DFT results

Within DFT (r2SCAN), CoFe2Ni (#156) (on the lattice of CoPd2Ni) is found to have a magnetic moment per atom of 2.10 μB per atom.
InGaPAs (#160) was studied in DFT (PBE), where its unit-cell parameter a equals 4.131 Å, its unit cell dimension c equals 20.41 Å, its theoretical density equals 4.795 g cm⁻³ and its mean nearest-neighbor separation equals 2.506 Å.
Within DFT (PBE), La2YSc3O9 (P4/mmm) is found to have a ΔEf of -3.23 eV atom⁻¹.
Within DFT (PBEsol), BaSeO (Cc) is found to have an average electron effective mass of 0.51 m_e.
Ag2Hg (P6/mmm) was studied in PBE+D3(BJ), where its ΔEf equals 0.09 eV atom⁻¹.
Within AM05, bcc indium is found to have a mean atomic volume of 25.8 A^3/atom. In the lab, In (I4/mmm) shows a volume of 26.02 Å³/atom (diffraction).
Within PBE0, HfSi2O6 (C222) is found to have a computed minimum direct band gap of 7.676 eV.
Within rVV10, Mo2SeTe3 (#156) is found to have a ΔEf of -0.26 eV atom⁻¹.
Within SCAN, In3GaNAs3 (#6) is found to have a mean atomic volume of 23.2 A^3/atom.
Within DFT (r2SCAN), Li2InSn (#225) (at 6 GPa) is found to have a computed Eg of 0.00 eV.
MgGe3Zn2O6 (P3m1) was studied in rVV10, where its mean atomic volume equals 14.8 A^3/atom.
Ru2NiAl3 (#65) was studied in SevenNet-l3i5 (machine-learned potential), where its mean atomic volume equals 13.2 A^3/atom.
Within DFT (PBEsol), GeSi2N4 (#11) (+1.6% uniaxial strain along [010], other dimensions held) is found to have a σ (uniaxial, tension positive) of 7.497 GPa.
Pb2CdSSe2 (#71) was studied in DFT (PBEsol), where its theoretical density equals 7.742 g cm⁻³, its mean nearest-neighbor separation equals 2.823 Å, its unit-cell parameter a equals 4.113 Å, its cell length b equals 6.028 Å, its unit cell dimension c equals 12.40 Å and its mean bond length between the Cd site and its 6 nearest neighbours equals 2.860 Å.
FeCoNi2 (#12) was studied in DFT (PBE), where its computed Eg equals 0.00 eV.
Within DFT (LDA), a sheet of TaInPI (remark: doubtful) is found to have a WF of 3.52 eV.
Within hybrid DFT (HSE06), Ge4SSeTe2 (#10) is found to have a computed minimum direct band gap of 0.496 eV.
Within DFT (PBE), RuOS (#65) is found to have a mean atomic volume of 13.8 A^3/atom.
GeSi2S (#8) (at 1.5 GPa) was studied in DFT (LDA), where its average DOS within approximately ±0.4 eV of the Fermi level equals 0.203 states/eV per atom.
HgTe (F-43m) was studied in CHGNet 0.3.0 (machine-learned potential) (remark: without LO-TO splitting), where its top zone-centre optical mode equals 68 cm-1. When HgTe (zinc blende, F-43m) is measured, the highest zone-centre phonon is 116 cm⁻¹ (film, 1.5 K, resonant Raman scattering).
Within DFT (PBE), an atomically thin sheet of SbI2 is found to have a ΔEf of -0.01 eV atom⁻¹.
Within HSE06@PBE, CdZnSeTe (#25) is found to have a computed Eg of 1.51 eV.
TiF2Cl2 (#65) (-0.5% biaxial strain in the (010) plane) was studied in CHGNet 0.3.0+D3(BJ) (machine-learned potential), where its E_strain equals 0.467 meV atom⁻¹ and its average in-plane normal stress (+ tensile, − compressive) equals -0.710 GPa.
PtAs2 (Pa-3) was studied in rSCAN (remark: doubtful: it includes the strain energy of another functional's geometry), where its ΔEf equals -0.56 eV atom⁻¹. Experimentally, PtAs2 (Pa-3) has a formation enthalpy of -176 kJ/mol (give or take 0.051, at 298 K, from decomposition pressures by torsion effusion).